DFT results

Calculations on cubic CdPd15Pt18Se30 in No. 215 with r2SCAN meta-GGA yield a magnetic moment of 0.00 μ_B/atom. Calculations on BaNiO2 in Cmcm with r2SCAN+U+rVV10 yield a V/N of 15.4 A^3/atom. Experimentally, it has a volume of 15.66 Å³/atom (diffraction). With r2SCAN, for the best-conducting or the mean polarisation, we obtain for orthorhombic LiNiSi in No. 62 (remark: above a zero of ε1 at 3.60 eV that is too damped to count) a ħω_p of the lowest plasmon (most conductive polarisation or polarisation average) of 17.50 eV. With strained cells' levels (r2SCAN, without spin-orbit coupling), we obtain for tetragonal HgZnSn2P4 in No. 121 (temperature: 600, bands: hse06, carriers: holes, doping: 19) a valence-band deformation potential of 1.7 eV. With r2SCAN meta-GGA, we obtain for the tetragonal Mg6GeSb(001) surface in No. 129 a surface formation energy of 0.76 J/m^2. Calculations on BaCu2O4 in Cmmm with HSE06 hybrid DFT yield a theoretical direct band gap of 3.01 eV and a theoretical Eg (with SOC) of 2.65 eV. Calculations on orthorhombic TiNbB4 in No. 71 with phonons alone in r2SCAN, at 300 K yield an electron mean free path λ at 300 K (r2SCAN) of 16.2 nm. Calculations on monoclinic LiGe2Br5 in No. 12 with r2SCAN+rVV10 yield a V/N of 27.7 A^3/atom. With r2SCAN meta-GGA, we obtain for ScAg8As in Cmcm a formation enthalpy of -0.24 eV per atom. Calculations on tetragonal LaCoN in No. 131 with r2SCAN meta-GGA yield a V/N of 16.6 A^3/atom. Calculations on trigonal AgScP2S6 in No. 163 with HSE06+D3 yield a theoretical direct band gap of 2.97 eV, a theoretical density of 3.35 g/cm^3 and an energy above the convex hull of competing phases of -38 meV per atom. With r2SCAN+U, we obtain for orthorhombic BiMnAuO5 in No. 55 a magnetic moment of 0.00 μ_B/atom. Calculations on hexagonal YPd2Ga3 in No. 191 with r2SCAN meta-GGA yield a modulus of rigidity of 61 GPa and a Young's modulus E of 158 GPa. Calculations on Ca7Si16O39 in R-3 with r2SCAN meta-GGA yield a bulk modulus B of 39 GPa. With DFT (PBEsol), we obtain for cubic TiIr2Be in No. 225 a bulk modulus B of 264 GPa. With r2SCAN meta-GGA, we obtain for Li4Al2Ti5Nb4O25 in P1 a V/N of 11.7 A^3/atom.